Pt7Ni (space group Fm-3m), neutral B interstitial, 32-atom cell, from the pure elements by PET-OMat-S (machine-learned potential) => E_f -0.33 eV
Sr2ScO3F (space group P4/nmm), (100)-oriented surface, 6.0 Å thin film by SOGGA => calculated energy gap 2.42 eV; vs measured: bulk Sr2ScO3F (K2MgF4-type layered perovskite, I4/mmm): band gap 5.38 eV (powder, diffuse reflectance spectroscopy)